{"compound": "GaLaMg", "space_group": "No. 189", "method": "r2SCAN", "volume [Å³ per atom]": 26, "experiment": "volume 25.56 Å³/atom (diffraction)"}
{"compound": "LiMgSn", "space_group": "No. 216", "method": "PBE", "density [g/cm³]": 3.28, "energy above competing phases [meV/atom]": 124, "cohesive energy [eV/atom]": 2.26, "states at Fermi level [per eV per atom]": 0.56}
{"compound": "TaW4C4N", "space_group": "Amm2", "method": "r2SCAN", "calculated band gap [eV]": 0.0}
{"compound": "cubic perovskite BaO₃Sn", "method": "an optimally tuned hybrid (PBE-based, with a spin-orbit correction)", "calculated excess of the least direct gap over the band gap, by the optimally tuned hybrid [eV]": 0.38}
{"compound": "CdLi₂Se₄Sn", "space_group": "No. 31", "method": "HSEsol", "magnetic moment [μB per atom]": 0.0}
{"compound": "CuLuSe₂", "space_group": "No. 118", "method": "r²SCAN+D4", "density [g/cm³]": 7.54, "experiment": "CuLuSe2 (trigonal, P-3): density 7.35 g/cm³ (X-ray)"}
{"compound": "Cl₂ILa₂", "space_group": "No. 12", "system": "gap: HSE06", "method": "the Bethe-Salpeter equation (on r²SCAN's bands, from HSE06's gap)", "photon energy of the first bright exciton (counted from HSE06's gap) [eV]": 0.68}
{"compound": "LaTaO4", "space_group": "I41/a", "method": "PBE", "volume [Å³ per atom]": 14, "experiment": "LaTaO4 (Cmc21): volume 13.70 Å³/atom (diffraction)"}
{"compound": "ordered In₀.₅Al₀.₅S", "space_group": "No. 15", "method": "PBE", "magnetic moment [μB per atom]": 0.0}
{"compound": "BaInSn", "space_group": "P3m1", "method": "r2SCAN", "magnetic moment [μB per atom]": 0.0}
{"compound": "BiCo₂Na₃O₁₂W₂", "space_group": "No. 1", "method": "r²SCAN+U", "formation energy [eV per atom]": -1.8}
{"compound": "CoNi5Cu", "space_group": "Cm", "method": "r2SCAN", "largest atomic moment [μB]": 2.05, "magnetisation [T]": 0.84, "size of the spin polarisation at Fermi level [%]": 71, "lead of parallel spins over the best other order [meV per magnetic atom]": 27}
{"compound": "Br₃InTl₂", "space_group": "No. 63", "system": "gap: HSE06, wavelength: 490, thickness: 500", "method": "an independent-particle absorption spectrum (r²SCAN+rVV10, shifted to HSE06's gap)", "calculated height of the onset of absorption above the band gap [eV]": 0.04, "refractive index at 490 nm": 2.86, "birefringence at 490 nm": 0.282}
{"compound": "Ti2GeH", "space_group": "I4/mcm", "method": "r2SCAN", "bulk modulus [GPa]": 149}
{"compound": "DyHO", "space_group": "Pnma", "method": "TASK", "remark": "4f levels left out", "calculated excess of the least direct gap over the band gap in TASK [eV]": 0.77}
{"compound": "Ba₃S₄Zn", "space_group": "No. 217", "method": "HSE06", "calculated band gap [eV]": 3.2}